| compound | space group | case | theory | calculated smallest direct gap [eV] | expt. |
|---|---|---|---|---|---|
| GeBi₂Te₄ | R3̄m | - | HSE06 | 0.887 | band gap 0.2 eV |
| GeSiO4 | P2/c | - | r²SCAN | 3.545 | - |
| Sr₂HfO₄ | Pbam | - | PBE0@PBE | 5.848 | - |
| chalcopyrite AgGaSe₂(110) surface | - | 8.4 Å thick layer | PBE0@PBE | 3.092 | bulk AgGaSe2 (chalcopyrite, I-42d): band gap 1.8 eV (298 K, direct) |
| Ga2SeS | P3m1 | sheet, 1 layer | HSE06@PBE | 3.285 | - |
| paraguanajuatite (Bi₂Se₃) | - | sheet, 2 ML | PBE+D3 | 0.528 | Bi2Se3 (tetradymite-type, 6 quintuple layers, R-3m): optical gap 0.5 eV (few layers, film, 6 layers, optical absorption) |
| Si₂Ge₂H | - | sheet, outermost H replaced by F | HSE06@PBE | 1.271 | - |
| Ge₂SSe | P2₁/m | sheet, 1-layer-thick film | HSE06@PBE | 1.907 | bulk Ge2SSe (alloy, Pnma): smallest direct gap 1.38 eV (polarised absorption and photoreflectance) |
| rocksalt BaTe | Fm3̄m | - | RPBE+D3 | 1.980 | - |
| MgZnO₂(112̄0) surface | R3̄m | 9.0 Å thick layer | PBE | 1.138 | MgZnO2 (alloy, P63mc): band gap 4.5 eV (film) |
| α-SnSe | Pnma | sheet, 1 layer | LDA | 0.932 | bulk SnSe (orthorhombic layered Pmcn, Pnma): smallest direct gap 1.05 eV (300 K, polarised white-light reflection/transmission) |
| orthorhombic GeS | - | sheet, 1-layer-thick film | LDA | 1.718 | bulk GeS (Pnma): smallest direct gap 1.6 eV (single crystal, room-temperature absorption) |